CoSb2-type IrN2, (001) facet, 6.9 Å thick layer / SCAN (remark: doubtful: it includes the strain energy of another functional's geometry) / surface energy γ 0.4 J m-2
ScInAl, slab cut parallel to the (11-20) plane, ~14 Å thick, outermost Al replaced by Ga / GGA-PBEsol / average nearest-neighbor distance ⟨dNN⟩ 2.827 Å / z_max − z_min of the atomic positions 12.14 Å / first-neighbor distance from a substitutional site to the film's host atoms 2.759 Å
W2Mo3Se10, Te dopant on a Se site (Te(Se)) (site 2 of 5) in a sheet, substitution level 1/20 / HISS (remark: doubtful) / electron affinity (EA) 3.7 eV
zinc-blende InP (space group F-43m), (110) surface, 14.5 Å film / HSE06 / computed Eg^dir 1.731 eV [experiment: bulk InP (F-43m): band gap = 1.42 eV (Varshni fit to 0 K)]